Computed values

| crystal | space group | case | expt. | theory | mean atomic volume [Å^3/atom] |
|---|---|---|---|---|---|
| D1a MoNi4 | - | - | volume = 11.66 Å³/atom (diffraction) | SCAN+rVV10 | 11.1 |
| ZnNS3 | C2/m, #12 | - | - | rVV10 | 17.7 |
| Zr2N2Te | P63/mmc, #194 | at 5 GPa | - | AM05 | 15.8 |
| Ba2LaNbO6 | I4/m, #87 | +1.6% uniaxial strain along [100] | unstrained Ba2LaNbO6 (C2/m): volume = 16.10 Å³/atom (diffraction) | r2SCAN | 16.3 |
| BaSnF6 | R-3m, #166 | - | - | PBEsol | 15.0 |
| K4PdPtS4 | Cm | - | - | N12 | 24.5 |
| ordered Ca2AsCl0.5I0.5 | R-3m, #166 | - | - | mBEEF | 29.8 |
| GaBiTe2 | C2/m, #12 | - | - | HISS | 31.1 |
| Sc3GaO | Pm-3m | - | - | r²SCAN+rVV10 | 16.2 |
| Zr2HfC3 | Immm, #71 | - | - | MS-B86bl | 12.9 |
| MgLaCuP2 | P3m1, #156 | -2.4% biaxial strain in the (11-20) plane | - | HSE06 | 20.0 |
| SiO2 | P6322, #182 | +0.8% uniaxial strain along [0001] | unstrained SiO2 (P3221): volume = 12.56 Å³/atom (diffraction) | Vashishta (force field) | 15.2 |
| MgCdSnSe2S | Cm, #8 | - | - | PET-OMat-S (machine-learned potential) | 23.3 |
| MgLaNiSi2 | I-4m2, #119 | - | - | HSE06 | 18.3 |
| ordered CdS0.5Se0.5 | I-42d, #122 | - | - | LDA | 25.9 |
| TiRu3B | Pm-3m, #221 | - | - | PBEsol | 12.9 |
| Mg3CuGa2Al3 | P-62m, #189 | - | - | rev-vdW-DF2 | 17.5 |
| c-BAs | - | - | volume = 13.63 Å³/atom (diffraction) | r²SCAN+rVV10 | 13.6 |
| CuHg2InTe4 | Cm, #8 | +2.4% biaxial strain in the (010) plane | - | vdW-DF | 37.5 |
| RbTlI2 | R3m, #160 | - | - | LDA | 41.6 |
| MgZnO2 | P-3m1 | +0.5% uniaxial strain along [0001] | - | PBEsol | 9.6 |
| CaZn3SeTe3 | R3m, #160 | at 6 GPa | - | r2SCAN | 27.2 |
| ZnCd2Se3 | P3m1, #156 | - | - | HSE06 | 27.0 |
| Nb2Al | I4/mmm | - | - | r²SCAN+SOC | 17.4 |
| half-Heusler HfPdSn | F-43m, #216 | at 1 GPa | HfPdSn (F-43m) at ambient pressure: volume = 20.83 Å³/atom (diffraction) | MACE-MPA-0+D3(BJ) (machine-learned potential) | 20.8 |
| Mg2ZrN2 | P-3m1, #164 | -3% uniaxial strain along [0001] | - | HSE06 | 13.3 |
| Sn2PbSi5 | P-42m, #111 | -1.5% uniaxial strain along [001] | - | r2SCAN | 25.6 |
| ordered Cd0.25Hg0.75O | Pm, #6 | +1% biaxial strain in the (010) plane | - | HSE06+D3(BJ) | 15.3 |
| Y2LuCrO | P4/mmm, #123 | at 15 GPa | - | HSE06 | 18.6 |
| Ca3AlO | Pm-3m | - | - | PET-OMAD-S (machine-learned potential) | 21.8 |
| rocksalt InN | - | +3% uniaxial strain along [110] | unstrained InN (P63mc): volume = 15.39 Å³/atom (diffraction) | HSE06 | 12.7 |
| Ca2Cd3Se4Te | Cm, #8 | - | - | PBEsol | 24.6 |